AlB2P3 (space group No. 156)
functional: HSE
theoretical largest eigenvalue gap in the neighborhood of the Fermi level: 0.801 eV
theoretical gap between the highest occupied and lowest unoccupied levels: 0.801 eV

VTaO4 (space group No. 109)
functional: HSE
theoretical largest eigenvalue gap in the neighborhood of the Fermi level: 2.768 eV
theoretical gap between the highest occupied and lowest unoccupied levels: 2.768 eV
largest on-site spin moment: 1.646 μ_B

AcGaF6 (space group R-3m), neutral F interstitial, 24-atom cell
functional: HSE
theoretical largest eigenvalue gap in the neighborhood of the Fermi level: 5.819 eV
theoretical gap between the highest occupied and lowest unoccupied levels: 2.276 eV
total spin moment per cell: 1 μ_B
largest on-site spin moment: 0.572 μ_B

AlGeP (space group No. 156), Pb_{Ge} center (next to 1 Al and 3 Ge), 1 in every 8 substituted
functional: DD-r²SCANH
theoretical largest eigenvalue gap in the neighborhood of the Fermi level: 0.772 eV
theoretical gap between the highest occupied and lowest unoccupied levels: 0.772 eV

Pt3PdSe8, neutral Vac_{Se} center (next to 1 Pd and 2 Pt) in a sheet, supercell size: 48 atoms
functional: HSE
remark: doubtful
theoretical largest eigenvalue gap in the neighborhood of the Fermi level: 0.609 eV
theoretical gap between the highest occupied and lowest unoccupied levels: 0.609 eV

CsCrP2S7 (space group No. 5), N_{S} center (site 4 of 4), 1 in every 28 substituted
functional: HSE
theoretical largest eigenvalue gap in the neighborhood of the Fermi level: 1.915 eV
theoretical gap between the highest occupied and lowest unoccupied levels: 1.915 eV
total spin moment per cell: 11 μ_B
largest on-site spin moment: 3.012 μ_B

monoclinic barium carbonate (space group No. 11)
functional: PBE0
theoretical largest eigenvalue gap in the neighborhood of the Fermi level: 7.034 eV
theoretical gap between the highest occupied and lowest unoccupied levels: 7.034 eV

tungsten(IV) selenide (space group No. 187)
functional: HSE
theoretical largest eigenvalue gap in the neighborhood of the Fermi level: 1.597 eV
theoretical gap between the highest occupied and lowest unoccupied levels: 1.597 eV
experiment: WSe2 (P-6m2): optical gap 1.46 eV (film, 3 layers, photoluminescence)

double perovskite NaLa2RuO6
functional: r²SCANh
remark: not the ground state
theoretical largest eigenvalue gap in the neighborhood of the Fermi level: 2.197 eV
theoretical gap between the highest occupied and lowest unoccupied levels: 2.197 eV
largest on-site spin moment: 1.830 μ_B
experiment: ordered moment 1.87 μB (for Ru, at 4 K, by neutron diffraction, on a powder)

ordered CdS0.6Te0.4 (space group No. 8), Br_{Te} center, 1 in every 6 substituted
functional: r²SCAN+rVV10
theoretical largest eigenvalue gap in the neighborhood of the Fermi level: 0.771 eV
theoretical gap between the highest occupied and lowest unoccupied levels: 0.000 eV
experiment: CdS0.6Te0.4 (alloy): optical gap 1.54 eV (film, direct allowed transition, Tauc plot)

Ga3VO7 (space group R3m), Cd substituting for Ga, 1 in 9
functional: HSE
theoretical largest eigenvalue gap in the neighborhood of the Fermi level: 3.880 eV
theoretical gap between the highest occupied and lowest unoccupied levels: 0.142 eV
total spin moment per cell: 1 μ_B
largest on-site spin moment: 0.324 μ_B

Li3AlGa2O6 (space group No. 8)
functional: evGW@r²SCAN
theoretical largest eigenvalue gap in the neighborhood of the Fermi level: 4.277 eV
theoretical gap between the highest occupied and lowest unoccupied levels: 4.277 eV

barium bismuth oxide (space group No. 146)
functional: HSE
theoretical largest eigenvalue gap in the neighborhood of the Fermi level: 2.626 eV
theoretical gap between the highest occupied and lowest unoccupied levels: 2.626 eV

wolframite-type gallium orthotantalate, Pd_{Ta} center, 1 in every 4 substituted
functional: DD-r²SCANH
theoretical largest eigenvalue gap in the neighborhood of the Fermi level: 2.028 eV
theoretical gap between the highest occupied and lowest unoccupied levels: 1.278 eV
total spin moment per cell: 1 μ_B
largest on-site spin moment: 0.349 μ_B
experiment: undoped GaTaO4 (P2/c): band gap 4.61 eV (powder, diffuse reflectance)

Bi2Se2Te, I_{Se} center (6-fold site) in a sheet, 1 in every 14 substituted
functional: HSE
theoretical largest eigenvalue gap in the neighborhood of the Fermi level: 1.298 eV
theoretical gap between the highest occupied and lowest unoccupied levels: 0.000 eV

Ba2TiSnO6 (space group Amm2)
functional: HSE
theoretical largest eigenvalue gap in the neighborhood of the Fermi level: 3.814 eV
theoretical gap between the highest occupied and lowest unoccupied levels: 3.814 eV

Pb4CdSe2Te3 (space group No. 8), neutral Cd_{Pb} center (site 4 of 4), supercell size: 30 atoms
functional: GGA-PBEsol
theoretical largest eigenvalue gap in the neighborhood of the Fermi level: 0.634 eV
theoretical gap between the highest occupied and lowest unoccupied levels: 0.634 eV

Rb2NaTlF6 (space group No. 225)
functional: HSE
theoretical largest eigenvalue gap in the neighborhood of the Fermi level: 5.686 eV
theoretical gap between the highest occupied and lowest unoccupied levels: 5.686 eV

RbK2IrH6 (space group No. 225)
functional: HSE
theoretical largest eigenvalue gap in the neighborhood of the Fermi level: 4.733 eV
theoretical gap between the highest occupied and lowest unoccupied levels: 4.733 eV

Sc3Ga3Al2N8 (space group No. 81)
functional: evGW0@r²SCAN
theoretical largest eigenvalue gap in the neighborhood of the Fermi level: 4.224 eV
theoretical gap between the highest occupied and lowest unoccupied levels: 4.224 eV

Zr2Sn3S5Se5 (space group No. 156)
functional: r²SCAN0
theoretical largest eigenvalue gap in the neighborhood of the Fermi level: 2.015 eV
theoretical gap between the highest occupied and lowest unoccupied levels: 2.015 eV

KCdCO3F (space group P-6c2), neutral O vacancy, 42-atom cell
functional: evGW@r²SCAN
theoretical largest eigenvalue gap in the neighborhood of the Fermi level: 5.731 eV
theoretical gap between the highest occupied and lowest unoccupied levels: 5.731 eV
experiment: undoped KCdCO3F (P-6m2): optical gap 5.11 eV (powder, diffuse reflectance)

Na2BaSiSe4 (space group No. 121)
functional: rev-vdW-DF2
theoretical largest eigenvalue gap in the neighborhood of the Fermi level: 2.193 eV
theoretical gap between the highest occupied and lowest unoccupied levels: 2.193 eV

beryllium diphosphide (space group No. 15), Li_{Be} center (site 2 of 2), 1 in every 8 substituted
functional: HSE
theoretical largest eigenvalue gap in the neighborhood of the Fermi level: 1.017 eV
theoretical gap between the highest occupied and lowest unoccupied levels: 0.000 eV